Simulation summary

[MACE-MPA-0 (machine-learned potential)] AlCu2O4Sc (#164): lowest zone-centre optic mode frequency (negative when imaginary) = 58.94 cm-1
[PET-OMat-S+D3(BJ) (machine-learned potential)] Al3B3In2N8 (#6): cell volume per atom = 9.7 Å^3/atom
[GFN1-xTB (tight binding)] WMoS4, sheet, +3.2% uniaxial strain along a shortest lattice vector: strain energy per atom = 8.521 meV per atom, uniaxial stress as force per unit width (positive for tension) = 2.706 N/m
[LDA] As2BGa (#115): cell volume per atom = 17.5 Å^3/atom
[PBEsol] ScAlO3 (R32), R32 order with 88% unlike pairs: hole effective mass (harmonic mean over directions) = 1.235 mₑ, total energy with respect to the R32 configuration with 75% unlike-atom pairs = 7.831 meV per atom
[rigid-ion Morse (force field)] O4SiSn (#3), biaxially strained by +2% in the (001) plane: strain energy per atom = 1.088 meV per atom, mean in-plane normal stress in the tension-positive convention = 0.502 GPa
[PBEsol] L12 FeNi3 (#221), biaxially strained by +1% in the (001) plane: cell volume per atom = 10.7 Å^3/atom; vs experiment: unstrained FeNi3 (Pm-3m): volume 11.14 Å³/atom (diffraction)
[PBE] AlBa4FeNb2O12 (#38), uniaxial strain ∥ [010]: +4.5% (remark: doubtful): computed VBM–CBM gap = 0.00 eV
[MACE-MPA-0 (machine-learned potential)] LiNaO6Ta2 (#146): stiffness matrix element C44 = 65.31 GPa, Poisson's ratio (Hill) = 0.222, polycrystalline longitudinal elastic wave velocity v_l = 5.345 km s⁻¹, aggregate shear-wave velocity V_S = 3.196 km s⁻¹, Debye temperature from elastic constants = 463.6 K
[PET-OMat-S (machine-learned potential)] spinel N4Sn3 (#227), [110], [001] shear strain component = +5.4%: strain energy per atom = 15.68 meV per atom, τ = 6.816 GPa
[rev-vdW-DF2] O2SnZn (#12): cell volume per atom = 15.4 Å^3/atom
[r²SCAN] In2N5Sc3 (#166): formation energy per atom = -1.26 eV per atom